First-principles data

* YNbO4 in I41/amd: PBEsol ε_s 13.1
* InAl2P3 in No. 31: PET-OMAD-S (machine-learned potential) cell volume per atom 22.0 Å^3/atom
* Na3Sr3AsSb2 in No. 189: PBEsol incompressibility 33 GPa
* Mo5RhAl2 in No. 115: SevenNet-0 (machine-learned potential) wavenumber of the lowest-lying optical phonon at the Brillouin zone centre (negative if imaginary) 99.25 1/cm
* ZrTiTa10 in No. 12: EAM (force field) modulus of rigidity (Hill average) 63.78 GPa, Young's modulus E in the Hill approximation 170.8 GPa, highest Γ-point phonon frequency of the simulation cell 227.9 1/cm, enthalpy of mixing ΔH_mix from the Cmmm end members TiTa5 and ZrTa5 -4.369 meV atom⁻¹, VRH Poisson's ratio 0.339, polycrystalline longitudinal sound velocity 4.218 km s⁻¹
* L12 Pt3Sn, -2% equibiaxial strain in (001): HSE06 D(E) averaged from about 0.2 eV below to about 0.2 eV above E_F 0.184 states/eV per atom, ⟨v_F⟩ 4.443 10⁵ m/s, ΔE vs. the undeformed cell 12.01 meV atom⁻¹, mean in-plane stress (negative in compression) -5.612 GPa
* CsBiSTe in No. 160: LDA (remark: doubtful) harmonic mean of the directional hole effective masses 0.571 m_e
* Mg3Sc4Ti in No. 123: HSE06 D(E) averaged from about 0.2 eV below to about 0.2 eV above E_F 0.574 states/eV per atom
* anti-Ruddlesden-Popper Ca4Sb2O, in the unit cell of Ca4Bi2O: evGW0@r2SCAN computed energy band gap 2.21 eV
* RbMoSeO6 in No. 149: HSE06 (remark: doubtful: it includes the strain energy of another functional's geometry) formation energy from the elements -1.29 eV per atom
* Zr2HgI2Br2 in C2/m: r2SCAN+rVV10 harmonic mean of the directional hole effective masses 1.202 m_e
* ZrIrCoAl in No. 216: HSE06 D(E) averaged from about 0.2 eV below to about 0.2 eV above E_F 0.207 states/eV per atom, near-E_F spin polarization 100 %, maximum atom-resolved spin moment 1.611 μB
* WSe3 in Im-3, -3% biaxial strain in the (001) plane, other dimensions held: MACE-MPA-0 (machine-learned potential) (remark: without LO-TO splitting) highest optical phonon frequency at Γ 253 1/cm
* ZnAlAsO in Pca21: r2SCAN cell volume per atom 16.4 Å^3/atom
* HgO in P3221, +4.5% biaxial strain in the (11-20) plane, other dimensions held: BLYP+D3 computed energy band gap 0.69 eV [experiment: unstrained HgO (Pnma): band gap 2.2 eV (at an unstated temperature)]
* Al2Te2BrI in Cm: HSE06+D3 computed energy band gap 2.69 eV